We ran r2SCAN + spin-orbit coupling on Ga₄Pd₂CoY (R-3m) and found that its magnetocrystalline anisotropy K is 0.016 MJ/m³ and its magnetic anisotropy energy (MAE) is 0.013 meV per magnetic atom. We ran G0W0 and the Wannier-Mott model, for the lowest exciton, which may be dark or indirect on Cu2MgSiS4 (Pmn21) (on the r2SCAN structure) (remark: with the binding by the Wannier–Mott model) and found that its calculated optical bandgap (Eg^opt) is 3.14 eV. Measurements on Cu2MgSiS4 (Pmn21) find a band gap of 3.2 eV (powder, UV/Vis/NIR diffuse reflectance). We ran DFT-r2SCAN on the 197Au Mössbauer spectrum of Au₂LaCa₂ (P4/mbm) and found that its quadrupole splitting ΔEQ of Au is 1.80 mm/s, its Vzz(Au) is 16.3 ×10²¹ V/m² and its ηQ(Au) is 0.53. We ran DFT-r2SCAN on AuSbO₄ (Cc) and found that its Vzz(Au) is -20.4 ×10²¹ V/m², its ηQ(Au) is 0.31, its magnitude of e²qQ/h at the Au site is 270 MHz and its Au NQR frequency ν_NQR (highest line) is 137 MHz. When MgP₂ (P4₃2₁2) is calculated with r2SCAN + spin-orbit coupling, the a-axis electrical conductivity per relaxation time σ/τ of the undoped material at 900 K is 0.00044 ×10¹⁸ per Ω m s. When CoPt2 (Cmcm) is calculated with DFT-r2SCAN, the avg. Im ε_inter for λ from 800 to 2500 nm is 62. When MgSiAsP (I2₁2₁2₁) is calculated with DFT-r2SCAN, the hole polaron effective mass is 0.46 m_e. When the 197Au Mössbauer spectrum of AuCeKS₃ (Cmcm) is calculated with r2SCAN+rVV10, the quadrupole splitting ΔEQ of Au is -1.94 mm/s, the Vzz(Au) is -18.1 ×10²¹ V/m² and the ηQ(Au) is 0.25.